DFT results

PBEsol predicts that Be2HgZnS4 (space group R3m) (remark: without LO-TO splitting) has a highest optical phonon frequency at Γ of 623 cm-1.
HSE06 gives Cs4Sn3PbSb4 (space group P3m1) (remark: without LO-TO splitting) a highest optical phonon frequency at Γ of 165 cm-1.
MACE-MPA-0 (machine-learned potential) predicts that Mg2Hg2S3Se (space group R3m) (-1% isotropic strain within the (11-20) plane) (remark: without LO-TO splitting) has a highest optical phonon frequency at Γ of 339 cm-1.
r2SCAN gives HfZrPt2Ga4 (space group Amm2) (remark: without LO-TO splitting) a highest optical phonon frequency at Γ of 249 cm-1.
PBEsol gives Hf2TiGeC4 (space group P3m1) (remark: without LO-TO splitting) a highest optical phonon frequency at Γ of 745 cm-1.
SevenNet-0 (machine-learned potential) gives Co2FeAl (space group Fm-3m) (-3% biaxial strain in the (001) plane) (remark: without LO-TO splitting) a highest optical phonon frequency at Γ of 328 cm-1.
PET-OMat-S (machine-learned potential) gives CoPtGe (space group F-43m) (on the lattice of RhPtGe) (remark: without LO-TO splitting) a highest optical phonon frequency at Γ of 211 cm-1.
PBEsol predicts that Li2SnI4 (space group C2/m) (remark: without LO-TO splitting) has a highest optical phonon frequency at Γ of 301 cm-1.
r2SCAN predicts that Ir2CoCuAl4 (space group C222) (remark: without LO-TO splitting) has a highest optical phonon frequency at Γ of 499 cm-1.
PBEsol gives Ba3In2WO9 (space group P-3m1) (remark: without LO-TO splitting) a highest optical phonon frequency at Γ of 820 cm-1.
PBEsol predicts that HgCd3O4 (space group Pmmm) (uniaxially strained by +3% along [010]) (remark: without LO-TO splitting) has a highest optical phonon frequency at Γ of 399 cm-1.
PBEsol gives Nb3Cu (space group Pm-3n) (remark: without LO-TO splitting) a highest optical phonon frequency at Γ of 245 cm-1.
HSEsol gives ReNiB2 (space group Amm2) (remark: without LO-TO splitting) a highest optical phonon frequency at Γ of 714 cm-1.
PBEsol gives Pb2ZnS3 (space group C2/m) (remark: without LO-TO splitting) a highest optical phonon frequency at Γ of 291 cm-1.
PBEsol predicts that Li3TaSe2Te2 (space group Cmm2) (remark: without LO-TO splitting) has a highest optical phonon frequency at Γ of 388 cm-1.
r2SCAN+D3(BJ) predicts that CaAgSCl (space group R-3m) (constrained to the CaAgSeCl lattice) (remark: without LO-TO splitting) has a highest optical phonon frequency at Γ of 290 cm-1.
PBEsol predicts that infinite-layer SrCuO2 (space group P4/mmm) (-0.8% biaxial strain in the (001) plane) (remark: without LO-TO splitting) has a highest optical phonon frequency at Γ of 550 cm-1. Measurements on unstrained SrCuO2 (Cmcm) find a highest zone-centre phonon of 580 cm⁻¹ (single crystal, polarized far-infrared reflectivity fit).
r2SCAN gives HfPd5 (space group Cmmm) (constrained to the TiPd5 lattice) (remark: without LO-TO splitting) a highest optical phonon frequency at Γ of 224 cm-1.
r2SCAN gives InAl3P3As (space group P3m1) (remark: without LO-TO splitting) a highest optical phonon frequency at Γ of 457 cm-1.
HSE12 gives AuBiTe2 (space group R-3m) (on the lattice of InBiTe2) (remark: without LO-TO splitting) a highest optical phonon frequency at Γ of 91 cm-1.
r2SCAN predicts that CuAgB2S4 (space group I-4) (-1.2% isotropic strain within the (100) plane) (remark: without LO-TO splitting) has a highest optical phonon frequency at Γ of 660 cm-1.
PET-OMat-S (machine-learned potential) gives Bi2TeS (space group R3m) (remark: without LO-TO splitting) a highest optical phonon frequency at Γ of 149 cm-1.
PBEsol predicts that SrIn2I4 (space group C2/m) (remark: without LO-TO splitting) has a highest optical phonon frequency at Γ of 132 cm-1.
vdW-DF2 predicts that MgLiVO4 (space group Cmcm) (at 2.5 GPa) (remark: without LO-TO splitting) has a highest optical phonon frequency at Γ of 869 cm-1.
r2SCAN predicts that ZnCdSn3O8 (space group Cm) (uniaxially strained by +1.5% along [010]) (remark: without LO-TO splitting) has a highest optical phonon frequency at Γ of 667 cm-1.
PBEsol0 predicts that spinel nickel germanate (remark: without LO-TO splitting) has a highest optical phonon frequency at Γ of 790 cm-1.
r2SCAN predicts that SrAgO2 (space group P4/mmm) (remark: without LO-TO splitting) has a highest optical phonon frequency at Γ of 561 cm-1.
PBEsol gives Sc2TeSe3 (space group P1) (-4.5% biaxial strain in the (010) plane, other dimensions held) (remark: without LO-TO splitting) a highest optical phonon frequency at Γ of 309 cm-1.
PBEsol predicts that Li2CdZnP2 (space group R3m) (remark: without LO-TO splitting) has a highest optical phonon frequency at Γ of 393 cm-1.
r2SCAN predicts that TaNi2 (space group Fd-3m) (remark: without LO-TO splitting) has a highest optical phonon frequency at Γ of 402 cm-1.
HSE06 predicts that YCuTe2 (space group P3m1) (remark: without LO-TO splitting) has a highest optical phonon frequency at Γ of 185 cm-1.
PBEsol gives Al2CS (space group P-4m2) (remark: without LO-TO splitting) a highest optical phonon frequency at Γ of 718 cm-1.